DFT results

SevenNet-l3i5 (machine-learned potential) gives Ir₃PdCu₂ [P4mm] a bulk modulus of 189 GPa.

HSE gives Mg₄PdCu₂ [R3̄m] a bulk modulus of 60 GPa.

MACE-MPA-0 (machine-learned potential) gives Mo2CuCo5 [Amm2] a bulk modulus of 232 GPa.

HSE predicts that Hf₂Al [Cmcm] has a bulk modulus of 112 GPa.

HSE predicts that TiNi₆Pb [P4/mmm] has a bulk modulus of 181 GPa.

BLYP gives CdSc₂CSn [P4/mmm] a bulk modulus of 82 GPa.

HSE gives TaPt₂Ni [I4/mmm] a bulk modulus of 280 GPa.

PET-OMat-S (machine-learned potential) gives PbSn4CdSe6 [P2/m] a bulk modulus of 47 GPa.

GGA-PBEsol gives Pd₆Ag₂B [Fm3̄m] a bulk modulus of 176 GPa.

PET-MAD-S 1.6 (machine-learned potential) predicts that Ta₂WAl [P4/mmm] has a bulk modulus of 177 GPa.

r²SCAN predicts that In₂BiSbO₈ [Immm] has a bulk modulus of 172 GPa.

PET-OMat-S (machine-learned potential) gives WCu₄ [I4/m] a bulk modulus of 170 GPa.

r²SCAN predicts that Cu₃Ni₃Cd₂ [Pmmm] has a bulk modulus of 149 GPa.

MACE-MPA-0 (machine-learned potential) gives Pd₂AuCuSn₄ [P3̄1m] a bulk modulus of 81 GPa.

PET-OMAD-S (machine-learned potential) gives Au₂Ag₆Bi [Immm] a bulk modulus of 104 GPa.

r²SCAN gives molybdenum diphosphide [Cmc2₁] a bulk modulus of 182 GPa. When it is measured, the bulk modulus is 238 GPa (equation-of-state fit to compression data).